Calculations on CoFeSe<sub>3</sub> (Cmc2<sub>1</sub>, No. 36) with BLYP yield a density of states within about 0.2 eV of the Fermi level of 0.494 states/eV per atom. With AM05+SOC, we obtain for GaRu<sub>3</sub> (Pm-3m, No. 221) (in the Fe<sub>3</sub>Ga lattice) a density of states within about 0.2 eV of the Fermi level of 1.203 states/eV per atom. With TM, we obtain for BaAu2AlSn (P4/nmm) (at 1.5 GPa) a density of states within about 0.2 eV of the Fermi level of 0.564 states/eV per atom. Calculations on A15 Ti3Ir (Pm-3n) (-1% uniaxial strain along [001]) with GGA-PBEsol yield a density of states within about 0.2 eV of the Fermi level of 1.340 states/eV per atom, an energy relative to the unstrained cell of 0.202 meV/atom and a uniaxial stress, positive in tension of -0.521 GPa. With r2SCAN meta-GGA, we obtain for ZnPt<sub>6</sub>Sb (P4/mmm, No. 123) ((001) in-plane biaxial strain of +1.2%) a density of states within about 0.2 eV of the Fermi level of 0.533 states/eV per atom, an energy relative to the unstrained cell of 3.383 meV/atom and a mean in-plane stress, positive in tension of 2.752 GPa. Calculations on CoMnGe (P6<sub>3</sub>/mmc, No. 194) with r2SCAN meta-GGA yield a density of states within about 0.2 eV of the Fermi level of 0.387 states/eV per atom, a spin polarisation near the Fermi level of -1.25 % and a largest spin moment on one atom of 3.663 μB. Experiment gives it an ordered moment of 2.4 μB (hexagonal Ni2In-type, for Mn, NMR). With MS-B86bl, we obtain for L12 Ni<sub>3</sub>Ge a density of states within about 0.2 eV of the Fermi level of 0.593 states/eV per atom and a mean Fermi velocity of 1.562 10⁵ m/s. Calculations on Zr4N3 (Cmmm) with r2SCAN-L yield a density of states within about 0.2 eV of the Fermi level of 0.414 states/eV per atom. With r2SCAN meta-GGA, we obtain for WRu3CoSi5 (P4mm) (-2.4% biaxial strain in the (001) plane) a density of states within about 0.2 eV of the Fermi level of 0.439 states/eV per atom, an energy relative to the unstrained cell of 20.71 meV/atom and a mean in-plane stress, positive in tension of -11.85 GPa. Calculations on Sn<sub>2</sub>TiSc<sub>3</sub>N<sub>2</sub> (P3m1, No. 156) ((0001) in-plane biaxial strain of +1.6%) with mBEEF yield a density of states within about 0.2 eV of the Fermi level of 0.409 states/eV per atom. With rVV10, we obtain for In<sub>2</sub>Sb<sub>2</sub>Se<sub>3</sub>Te<sub>3</sub> (P2/m, No. 10) a density of states within about 0.2 eV of the Fermi level of 0.311 states/eV per atom. With HSE06 hybrid DFT, we obtain for CdAl<sub>5</sub>Sr<sub>4</sub> (Amm2, No. 38) a density of states within about 0.2 eV of the Fermi level of 0.501 states/eV per atom. With DFT-LDA, we obtain for AuSi<sub>4</sub>Sb<sub>2</sub> (C2/m, No. 12) a density of states within about 0.2 eV of the Fermi level of 0.342 states/eV per atom. With HSE06 hybrid DFT, we obtain for Al<sub>2</sub>Ir<sub>3</sub>Ta (P4/mmm, No. 123) a density of states within about 0.2 eV of the Fermi level of 0.223 states/eV per atom, a shear modulus (Hill average) of 155.0 GPa, a Young's modulus (Hill average) of 391.9 GPa, an elastic constant C11 of 517.7 GPa, an elastic constant C12 of 146.2 GPa and an elastic constant C13 of 173.8 GPa. With GGA-PBEsol, we obtain for gallium bismuthide (GaBi) (I4/m, No. 87) (pressurized to 2 GPa) (remark: doubtful) a density of states within about 0.2 eV of the Fermi level of 0.463 states/eV per atom. Calculations on InLa<sub>5</sub>Se<sub>4</sub> (I4/m, No. 87) with SG4 yield a density of states within about 0.2 eV of the Fermi level of 0.478 states/eV per atom. Calculations on YNi2B2 (Fddd) with HSE06 hybrid DFT yield a density of states within about 0.2 eV of the Fermi level of 0.346 states/eV per atom. Calculations on W<sub>7</sub>Nb<sub>2</sub> (P-3m1, No. 164) with HSE06 hybrid DFT (remark: doubtful) yield a density of states within about 0.2 eV of the Fermi level of 0.278 states/eV per atom. With rev-vdW-DF2, we obtain for WIn8 (I4/mmm) a density of states within about 0.2 eV of the Fermi level of 0.646 states/eV per atom. With r2SCAN meta-GGA, we obtain for Ti5Mn4Co (P4/mmm) a density of states within about 0.2 eV of the Fermi level of 0.919 states/eV per atom. Calculations on PdMo<sub>8</sub> (I4/mmm, No. 139) with DFT-LDA yield a density of states within about 0.2 eV of the Fermi level of 0.972 states/eV per atom. With DFT-LDA, we obtain for TlGa2 (I4/mmm) a density of states within about 0.2 eV of the Fermi level of 0.414 states/eV per atom and a mean Fermi velocity of 12.22 10⁵ m/s. With WC, we obtain for In<sub>3</sub>Sb<sub>2</sub>As (I4/mmm, No. 139) (uniaxially strained by +1.6% along [110], zero transverse strain) a density of states within about 0.2 eV of the Fermi level of 0.593 states/eV per atom. With r2SCAN meta-GGA, we obtain for MoNb<sub>7</sub> (P4/mmm, No. 123) ((110) in-plane biaxial strain of +0.75%) a density of states within about 0.2 eV of the Fermi level of 1.270 states/eV per atom, an energy relative to the unstrained cell of 1.213 meV/atom and a mean in-plane stress, positive in tension of 1.107 GPa. Calculations on Mn6CAs2 (P-31m) (at 10 GPa) with HSE06 hybrid DFT yield a density of states within about 0.2 eV of the Fermi level of 0.333 states/eV per atom, a spin polarisation near the Fermi level of -24.51 % and a largest spin moment on one atom of 3.582 μB. Calculations on Y4SeO2 (R-3m) with optB88-vdW yield a density of states within about 0.2 eV of the Fermi level of 0.506 states/eV per atom. Calculations on FeVTa<sub>4</sub> (C2/m, No. 12) with r2SCAN meta-GGA (remark: doubtful) yield a density of states within about 0.2 eV of the Fermi level of 0.842 states/eV per atom, a spin polarisation near the Fermi level of -24.68 % and a largest spin moment on one atom of 1.340 μB. With HSE06 hybrid DFT, we obtain for SrIrNi (Imma) (+1.6% uniaxial strain along [100]) a density of states within about 0.2 eV of the Fermi level of 0.489 states/eV per atom, an energy relative to the unstrained cell of 1.990 meV/atom and a uniaxial stress, positive in tension of 2.226 GPa. With TM, we obtain for copper(II) carbodiimide (CuCN<sub>2</sub>) (R-3m, No. 166) a density of states within about 0.2 eV of the Fermi level of 0.491 states/eV per atom and a mean Fermi velocity of 3.860 10⁵ m/s. Calculations on NpAsTe (P4/nmm) (+3% uniaxial strain along [001]) with BEEF-vdW yield a density of states within about 0.2 eV of the Fermi level of 1.770 states/eV per atom, a spin polarisation near the Fermi level of 90.07 %, a largest spin moment on one atom of 3.737 μB, an energy relative to the unstrained cell of 3.741 meV/atom and a uniaxial stress, positive in tension of 1.438 GPa. With SCAN, we obtain for InHfSe<sub>2</sub> (R-3m, No. 166) a density of states within about 0.2 eV of the Fermi level of 0.420 states/eV per atom and a mean Fermi velocity of 6.133 10⁵ m/s. With r2SCAN meta-GGA, we obtain for ZnMn2CrO6 (R3) (remark: doubtful: the cell's symmetry or starting geometry may have kept it from a lower structure) a density of states within about 0.2 eV of the Fermi level of 0.209 states/eV per atom and a spin polarisation near the Fermi level of 100 %.